Calculated properties

1T-TiTe2 (P-3m1), -0.8% biaxial strain in the (0001) plane
functional: rev-vdW-DF2
density of states within about 0.2 eV of the Fermi level: 0.501 states/eV per atom
mean Fermi velocity: 4.286 10⁵ m/s
energy relative to the unstrained cell: 1.031 meV/atom
mean in-plane stress, positive in tension: -0.767 GPa

fcc Pd
functional: revPBE
density of states within about 0.2 eV of the Fermi level: 2.108 states/eV per atom
mean Fermi velocity: 2.936 10⁵ m/s
Drude plasma energy (mean over directions): 7.432 eV
resistivity times mean free path, ρλ (mean over directions): 4.142 10⁻¹⁶ Ω m²
measured: plasma energy = 5.67 eV (from infrared Drude fit, optical)

CHf2N4Ti3 (R3m)
functional: revPBE
density of states within about 0.2 eV of the Fermi level: 0.354 states/eV per atom

AlMo6Pt (Pm-3)
functional: GGA-PBE
remark: doubtful
density of states within about 0.2 eV of the Fermi level: 0.604 states/eV per atom

CsCl-type HfOs
functional: GGA-PBE
density of states within about 0.2 eV of the Fermi level: 0.140 states/eV per atom

Au4Pt (Im-3m), on the lattice of PtHg4
functional: r²SCAN
remark: doubtful
density of states within about 0.2 eV of the Fermi level: 0.459 states/eV per atom

CoRuPt2Ni4 (Pmmm)
functional: LDA
remark: doubtful
density of states within about 0.2 eV of the Fermi level: 1.486 states/eV per atom

IrMn6Pd (P-6m2), +1.6% uniaxial strain along [0001]
functional: GGA-PBE
density of states within about 0.2 eV of the Fermi level: 0.812 states/eV per atom
energy relative to the unstrained cell: 4.309 meV/atom
uniaxial stress, positive in tension: 7.106 GPa

CCrNTa (P3m1)
functional: GGA-PBEsol
density of states within about 0.2 eV of the Fermi level: 0.476 states/eV per atom
mean Fermi velocity: 2.819 10⁵ m/s

Ag2MnSn (Fm-3m)
functional: WC
density of states within about 0.2 eV of the Fermi level: 0.310 states/eV per atom
mean Fermi velocity: 7.467 10⁵ m/s
spin polarisation near the Fermi level: -32.86 %
largest spin moment on one atom: 4.153 μB

AsFe (P63/mmc)
functional: LDA
remark: not the ground state
density of states within about 0.2 eV of the Fermi level: 1.038 states/eV per atom
mean Fermi velocity: 2.706 10⁵ m/s
largest spin moment on one atom: 0.000 μB
spin polarisation near the Fermi level: -34.74 %
measured: AsFe (orthorhombic MnP-type, Pnma): ordered moment = 0.5 μB (powder, for Fe, 12 K, neutron diffraction)

Co6TaV (P-6m2), at 8 GPa
functional: r²SCAN
density of states within about 0.2 eV of the Fermi level: 0.772 states/eV per atom